Computed values

We ran HSE06 on AlSnSbTe in R3m, No. 160 and found that its theoretical E_gap is 0.56 eV.
We ran HSE06 on NaGeVO5 in P21/c, No. 14 and found that its theoretical E_gap is 3.62 eV.
In experiments on Ca2Pb (Pnma), the band gap is 0.46 eV (temperature dependence of resistivity). We ran HSE06 on Ca2Pb in Pnma, No. 62 and found that its theoretical E_gap is 0.37 eV.
We ran r2SCAN on YGaN2 in Fdd2, No. 43 and found that its theoretical E_gap is 2.28 eV.
When AgCuO2 in C2/m is calculated with HSE06, the theoretical E_gap is 1.11 eV.
We ran r2SCANh on Al2CTe in Pna21, No. 33 and found that its theoretical E_gap is 2.40 eV.
We ran HSE06 on SrYbHf2O6 in Pmn21, No. 31 and found that its theoretical E_gap is 2.25 eV.
When Cs2CuTaSe4 in Fddd, No. 70 is calculated with HSE06, the theoretical E_gap is 2.57 eV.
When ZnBeS2 in I-42d, No. 122 is calculated with HSE06, the theoretical E_gap is 4.12 eV.
When Tl2GeCl6 in Fm-3m, No. 225 is calculated with HSE06, the theoretical E_gap is 2.72 eV.
When HgAsP in P41212 is calculated with r2SCAN+rVV10, the theoretical E_gap is 0.71 eV.
When FeWO4 in P2/c, No. 13 is calculated with r2SCAN, the theoretical E_gap is 0.00 eV.